Computed values

| formula | space group | method | result | observed |
|---|---|---|---|---|
| LaTe2 | Pnma | GGA-PBE | mass density 6.72 g cm⁻³; formation energy ΔEcp relative to the most competing phases 129 meV/atom; cohesive energy per atom 4.29 eV atom⁻¹; DOS at the Fermi level 0.97 per eV per atom | LaTe2 (Fe2As structure, P4/nmm): density 6.82 g/cm³ |
| Rb₄N₅(N₃)I₂ | Pmm2 | r2SCAN+rVV10 | formation enthalpy -0.54 eV atom⁻¹ | - |
| potassium disulfate | Imm2 | HSE | formation enthalpy -1.67 eV atom⁻¹ | K2S2O7 (C2/c): formation enthalpy -1986.6 kJ/mol (298 K) |
| LiYb2ZnSn2 | P-6m2 | r²SCAN | V/N 23.3 Å3/atom | - |
| La₂MnH₇ | R3̄m | r²SCAN | electronic contribution to the dielectric constant from r2SCAN 5.39 | - |
| CaCePt2 | Fm-3m | GGA-PBE | calculated energy gap 0.00 eV | - |
| hexagonal yttrium oxysulphide | P3̄m1 | GGA-PBE | total magnetic moment per atom 0.00 μB per atom | - |
| alpha-lithium nitride | - | HSE | V/N 10.7 Å3/atom | volume 11.36 Å³/atom (diffraction) |
| Y₄Ni₄Si₇ | Cmcm | r²SCAN | V/N 16.5 Å3/atom | - |
| Sr₂HfS₄ | I4/mmm | HSE06 with spin-orbit coupling | ΔEg (smallest vertical gap minus band gap, HSE06 with SOC) 0.26 eV; decrease in the HSE06 bandgap on including SOC 0.00 eV | - |
| Gd2Ir3BeSi4 | P-4m2 | r²SCAN | total magnetic moment per atom 0.00 μB per atom | - |
| EuRu₄B₄ | P4₂/n | GGA-PBE | elastic shear modulus 91 GPa; elastic modulus (E) 240 GPa | - |
| Li₃Ni₄FeO₈ | P1̄ | r2SCAN+U | calculated minimum vertical gap between the valence and conduction bands 0.78 eV | - |
| antimony selenoiodide | Pnma | an optimally tuned hybrid (PBE-based, with a spin-orbit correction) | calculated optimally tuned hybrid-functional separation between the lowest direct gap and the fundamental gap 0.06 eV | - |
| CsFeO₂ | Cmce | r2SCAN+U | largest local moment 3.64 Bohr magnetons; net magnetization 0.00 T; magnetic energy difference ΔE = E_other − EFM (lowest-energy other order) -242.1 meV per magnetic atom | CsFeO2 (Pbca): ordered moment 3.9 μB (for Fe, neutron powder diffraction) |
| TlPt₂Se₃ | P3̄m1 | HSE | calculated energy gap 0.27 eV | - |